First-principles data

Task: estimate the r2SCAN result for N4Si2W (R3m).
Answer: calculated E_g (direct) 2.57 eV

Q: What does HSE06 give for GeMg2P4Sn (I-4)?
A: The calculated E_g (direct) is 2.27 eV, the density ρ is 3.22 g/cc and the energy relative to competing phases is 6 meV/atom.

Task: estimate the HSE06 result for silica (C2/m).
Answer: calculated E_g (direct) 7.52 eV
When SiO2 (P42/mnm) is measured, the optical gap is 8.75 eV (single crystal, 290 K, optical absorption threshold).

Q: What does HSE06 give for RaBa(O2)2 (Pnma)?
A: The calculated E_g (direct) is 4.58 eV.